DFT results

According to MS2, B1 Ni1 Pb2 Ti5 in Amm2 has a magnetization M of 0.3 μB per atom.

According to r2SCAN, a neutral Ga vacancy in Al3 Ga1 O6 in R3 (40-atom simulation cell) has a total spin moment ms of the cell of 3 μB and a highest spin magnetic moment among all atomic sites of 0.502 μB.

At the r2SCAN level, the (001) facet of B1 magnesia (17.0 Å thick) (remark: doubtful: it includes the strain energy of another functional's geometry) shows a specific surface energy of 1.2 J m-2. As measured, it has a surface energy of 1.2 J/m² ((001) face, extrapolated to 0 K).

According to HSE06@PBE, the (010) facet of Ge1 O4 Si1 in Pc (14.1 Å thick) has a VBM depth below vacuum of 9.4 eV.

According to PBE0@PBE, the (110) facet of zincblende gallium(III) nitride (6.4 Å thick) has a VBM depth below vacuum of 7.1 eV. Experiment gives GaN (P63mc) an ionisation energy of 7.5 eV (p-type; sum of electron affinity and band gap).

According to PBEsol, the (010) surface of MoFeAl6 in C2/m (7.3 Å film) (remark: doubtful) has an electronic density of states near the Fermi level (within about 0.2 eV) of 0.766 states/eV per atom.

According to r2SCAN, Al substituting for Si (3-fold site) in WRuSi in P31m (1 in 9) has an a-axis lattice constant of 6.219 Å, a c lattice constant of 3.762 Å, a mean dopant–neighbour distance over the 3 closest atoms of 2.412 Å and a volumetric strain based on volume per atom of 0.475 %.

At the PBEsol level, the (100) facet of Fe1 La1 Si1 in P4/nmm (12.1 Å thick) (remark: doubtful) shows an E_vac − EF of 3.2 eV. Measurements on Fe1 La1 Si1 (P4/nmm) find a work function of 3.2 eV (powder).

At the r2SCAN level, alpha-molybdenum diboride in P6/mmm shows an a-axis lattice constant of 3.017 Å, a c lattice constant of 3.324 Å, a ρ of 7.451 g/cm³, a mean distance to the closest neighbouring atom of 1.964 Å and a minimum nearest-neighbour distance of 1.742 Å. Measurements on MoB2 (P6/mmm) find a = 3.05, c = 3.11 Å (C32) and a density of 7.8 g/cm³ (hexagonal).

According to PBEsol, the (010) facet of Ga8 Hf1 Na1 in C2/m (4.5 Å thick) has a mean distance to the closest neighbouring atom of 2.750 Å, a slab thickness d between the centres of the outermost atoms of 3.816 Å and a minimum nearest-neighbour distance of 2.658 Å.

At the PBE level, the (001) surface of beta-TaNO in P21/c (10.3 Å film) shows a calculated electronic band gap of 1.9 eV. Experiment gives bulk TaNO (P21/c) a band gap of 2.5 eV (approximate value).

At the PBEsol level, a neutral S-on-Se antisite (site 1 of 2) in SeS in C2 (24-atom cell) shows an average outward relaxation of the first-neighbor shell around the defect of -0.059 Å and a maximum change in position of a host atom of 0.079 Å.